DFT results

According to PBE+U, Na2Li2MnO4 (Cmcm) has a max. atomic spin moment ms of 2.960 Bohr magnetons.
According to MS2, Y2MnSe4 (P3m1) (at 1.5 GPa) has a max. atomic spin moment ms of 4.219 Bohr magnetons.
According to HSE06, PbMnS3 (P63mc) has a max. atomic spin moment ms of 3.389 Bohr magnetons.
At the GGA-PBEsol level, VS2 (Pa-3) (-1% biaxial strain in the (001) plane) shows a max. atomic spin moment ms of 1.400 Bohr magnetons, an E_strained − E_unstrained of 2.617 meV atom⁻¹ and an avg. in-plane stress (+ = tension) of -2.539 GPa.
At the GGA-PBEsol level, 4H-BaSrMn2O6 (remark: not the ground state) shows a max. atomic spin moment ms of 2.636 Bohr magnetons.
Experimentally, unstrained BaMnO3 (P63/mmc) has an ordered moment of 1.31 μB (for Mn, 1.7 K, neutron powder diffraction). According to WC, BaMnO3 (P63mc) (+1.5% biaxial strain in the (0001) plane, other dimensions held) has a max. atomic spin moment ms of 2.704 Bohr magnetons.
Experiment gives Nd2O3 (P-3m1) an ordered moment of 1.87 μB (trigonal A-type, ceramic, for Nd, 0.28 K, neutron powder diffraction). According to GGA-PBEsol, Nd2O3 (P-3m1) has a max. atomic spin moment ms of 2.827 Bohr magnetons.
At the r²SCAN level, Zr2V6PbO18 (P-1) shows a max. atomic spin moment ms of 1.030 Bohr magnetons.
According to PBE+U, Ba2FeAl6O12 (R-3) has a max. atomic spin moment ms of 3.770 Bohr magnetons.
At the GGA-PBE level, a sheet of MnTiCl6 (biaxially strained in plane by +1.2%) shows a max. atomic spin moment ms of 4.364 Bohr magnetons.
According to HSE06, Li4MnCo3O8 (R-3m) has a max. atomic spin moment ms of 1.963 Bohr magnetons.
Experiment gives unstrained MnAl2O4 (spinel, Fd-3m) an ordered moment of 3.7 μB (for Mn, neutron diffraction). At the r²SCAN level, manganese aluminate (Fd-3m) (lattice parameters set to MnV2O4 values) shows a max. atomic spin moment ms of 4.507 Bohr magnetons.
At the HSE06 level, V3MoO6 (R3) (+2.4% biaxial strain in the (0001) plane) (remark: doubtful) shows a max. atomic spin moment ms of 2.188 Bohr magnetons.
At the GGA-PBE level, EuBaHfTiO6 (F-43m) (-3% (001) biaxial strain, out-of-plane dimension fixed) shows a max. atomic spin moment ms of 6.564 Bohr magnetons, an E_strained − E_unstrained of 34.95 meV atom⁻¹ and an avg. in-plane stress (+ = tension) of -14.59 GPa.
At the r²SCAN level, Na4HgCrO5 (Cmcm) shows a max. atomic spin moment ms of 1.970 Bohr magnetons.
At the AM05+U level, Cu2SnGeO6 (R3) shows a max. atomic spin moment ms of 0.624 Bohr magnetons.
According to PBE+U, NiBi2SiO6 (R3) has a max. atomic spin moment ms of 1.779 Bohr magnetons.
At the vdW-DF-cx level, LuVHg (Fmm2) (-3% (010) biaxial strain, out-of-plane dimension fixed) shows a max. atomic spin moment ms of 2.589 Bohr magnetons.
At the GGA-PBEsol level, CdFeTe2 (P-4m2) shows a max. atomic spin moment ms of 3.120 Bohr magnetons.
At the GGA-PBE level, Sr2GeMnO6 (P-3m1) (remark: not the ground state) shows a max. atomic spin moment ms of 2.689 Bohr magnetons.
At the WC level, elpasolite Rb2KCrF6 shows a max. atomic spin moment ms of 2.552 Bohr magnetons.
According to rev-vdW-DF2, NiTiCl6 (R3) ((0001) in-plane biaxial strain of +1.5%) has a max. atomic spin moment ms of 1.395 Bohr magnetons, an E_strained − E_unstrained of 1.222 meV atom⁻¹ and an avg. in-plane stress (+ = tension) of 0.928 GPa.
At the rSCAN level, a sheet of molybdenum trichloride (biaxially strained in plane by +3.6%) shows a max. atomic spin moment ms of 0.814 Bohr magnetons.
At the r²SCAN level, Ba2SrCr3O9 (P1) shows a max. atomic spin moment ms of 2.080 Bohr magnetons.
At the AM05 level, Pb2CoWS6 (Fm-3m) (at 8 GPa) shows a max. atomic spin moment ms of 0.525 Bohr magnetons.
According to r²SCAN, Sr5V2BiO10 (Cm) has a max. atomic spin moment ms of 1.630 Bohr magnetons.
At the r²SCAN level, Ba3CoMnO6 (R-3c) shows a max. atomic spin moment ms of 3.960 Bohr magnetons.
According to PBE+U, Li5FeF8 (Cmmm) has a max. atomic spin moment ms of 4.400 Bohr magnetons.
At the GGA-PBEsol level, RbRe2O6 (Fd-3m) (remark: doubtful) shows a max. atomic spin moment ms of 0.752 Bohr magnetons.
At the r²SCAN level, SrCrGeO5 (C2/c) shows a max. atomic spin moment ms of 2.210 Bohr magnetons.
According to r²SCAN, Na6Ti2VF18 (P-3m1) has a max. atomic spin moment ms of 0.970 Bohr magnetons.
As measured, LiFeS2O8 (P21/c) has an ordered moment of 4.33 μB (for Fe, 1.85 K, neutron powder diffraction). According to GGA-PBEsol, LiFeS2O8 (C2/m) has a max. atomic spin moment ms of 4.027 Bohr magnetons.